DFT results

1. BaRhSn₄ (space group No. 63), (112) surface plane: DFT (r2SCAN) surface energy per unit area 0.6 J m⁻²
2. ordered Mg₀.₅Hg₀.₅SiP₂ (space group No. 82), (100) surface plane: r2SCAN+rVV10 surface energy per unit area 1.2 J m⁻²
3. Ti₂NbAl₅ (space group No. 139): DFT (r2SCAN) r2SCAN resistivity of a square wire of width 8 nm at 300 K, including any spin-orbit correction 44.7 μΩ cm, Drude relaxation time at 300 K (r2SCAN, with any spin-orbit correction) 10.8 fs, r2SCAN Ziman electron-phonon resistivity at 77 K, SOC-corrected where applicable 3.16 μΩ cm, Drude plasma frequency calculated with r2SCAN 3.73 eV, phonon-limited TCR at 300 K (r2SCAN, including any SOC correction) 0.397 % per K, ρ_max/ρ_min over directions (r2SCAN, SOC-corrected where applicable) 1.39
4. Ti₂ZnGe₃ (space group No. 38): DFT-PBEsol total magnetic moment per atom 0.0 μB per atom
5. ZrZn₂ (space group No. 194): DFT (r2SCAN) mean atomic volume 17 Å^3/atom; vs experiment: ZrZn2 (Fd-3m): volume 16.86 Å³/atom (diffraction)
6. CaZr(AsO4)2 (space group I-4m2): DFT (r2SCAN) electronic part of the relative permittivity at the r²SCAN level 3.63
7. AlGeSe3 (space group P-31m): hybrid DFT (HSE06) calculated smallest direct gap 2.54 eV
8. InSn₂Sb (space group No. 122): Boltzmann equation in r2SCAN+rVV10 (remark: without scattering by electrons; metallic, and in good metals electrons carry most of the heat; the lattice part leaves out scattering by electrons, so may be too high) anisotropy factor κ_lat(max)/κ_lat(min) at T = 300 K from the BTE with the r2SCAN meta-GGA 1.05, lowest directional κL at 300 K (r2SCAN, phonon BTE) 8.02 W/(m·K), κl,avg (300 K, phonon BTE, r2SCAN) 8.29 W/(m·K)
9. TlScS₂ (space group No. 194), (0001) surface plane: r2SCAN+rVV10 ionisation energy 4.3 eV
10. NiSbAs (space group No. 31): r2SCAN+rVV10 enthalpy of formation -0.2 eV per atom
11. LaMoO3 (space group Pnma), temperature: 300: Boltzmann equation in r2SCAN+U average frequency-normalised phonon broadening at 300 K from r2SCAN+U Boltzmann transport calculations 2.20 %, proportion of κ_lat due to intermode phonon tunnelling at 300 K (Boltzmann transport, r²SCAN+U) 7.11 %
12. ordered InAs₀.₈₇₅P₀.₁₂₅ (space group No. 216): hybrid DFT (HSE06) calculated SOC-corrected band gap 0.42 eV
13. Dy₂TeS₂ (space group No. 62): r2SCAN, on the structure from HSE06 ε∞ (r2SCAN) 8.85
14. NaMgVO4 (space group Pnma): r2SCAN+U electronic part of the relative permittivity (εel) 3.27, lowest zone-center optical phonon frequency 57 cm⁻¹, max. Gamma-point phonon frequency (incl. LO/TO splitting) 976 cm⁻¹, wavenumber of the lowest infrared-active vibration 57 cm⁻¹, static birefringence 1.646
15. Zn₂SiO₄ (space group No. 122): hybrid DFT (HSE06) calculated smallest direct gap 4.81 eV; vs experiment: Zn2SiO4 (willemite, R-3): band gap 5.4 eV
16. BaIn₄Te₇ (space group No. 7): G0W0@r2SCAN (with r2SCAN's spin-orbit coupling added) calculated direct bandgap Eg,dir (G0W0 with SOC) 1.93 eV, calculated Eg,dir − Eg (G0W0+SOC) 0.00 eV
17. orthorhombic Lu₂W₃O₁₂: hybrid DFT (HSE06) calculated smallest direct gap 6.29 eV
18. Sn3Te2Se (space group Pnma): r2SCAN+rVV10 shear elastic modulus 16 GPa, Young's modulus E 41 GPa
19. SrAl₂O₄ (space group No. 5), (100) surface plane: r2SCAN+rVV10 surface energy per unit area 1.6 J m⁻²
20. MgCd4Te5 (space group I-4m2): r2SCAN+rVV10 total magnetic moment per atom 0.0 μB per atom
21. MgInGaTe4 (space group I-4), temperature: 300, mass of: Mg, mass: 114.8: Boltzmann equation in r2SCAN, with Mg's mass set to 114.8 wave-like tunneling fraction of the lattice thermal conductivity at 300 K from the Boltzmann transport equation in r2SCAN with the mass of one element altered 1.00 %, four-phonon scattering fraction for heat-carrying modes at 300 K from the Boltzmann transport equation with r2SCAN and an altered atomic mass for one element 9.0 %, phonon mean free path at 50% cumulative lattice thermal conductivity at 300 K (BTE, r2SCAN, one element's mass changed) 78.1 nm, κL along a at 300 K (BTE, r2SCAN, one element's mass modified) 3.12 W/(m·K), phonon thermal conductivity along the b axis at T = 300 K from r²SCAN Boltzmann transport calculations with the mass of one atomic species modified 3.12 W/(m·K), c-axis lattice thermal conductivity at 300 K from the Boltzmann transport equation in r2SCAN with the atomic mass of one element altered 3.33 W/(m·K)
22. KTeCl₅ (space group No. 9): DFT (r2SCAN) total magnetic moment per atom 0.0 μB per atom
23. TaGa₃ (space group No. 139): DFT (r2SCAN) K0 143 GPa
24. defect chalcopyrite CdAl₂Se₄: r2SCAN+rVV10 mean atomic volume 26 Å^3/atom; vs experiment: volume 25.20 Å³/atom (diffraction)